Rb6Ta4S25 (C2/c): calculated and measured properties

Volume: experiment: 26.71 Å³/atom (200 K, diffraction) | calculated: r2SCAN+rVV10 26.66 Å³/atom
Band gap: experiment: 2.35 eV (powder, diffuse reflectance) | calculated: HSE 2.37 eV; r2SCAN+rVV10 1.59 eV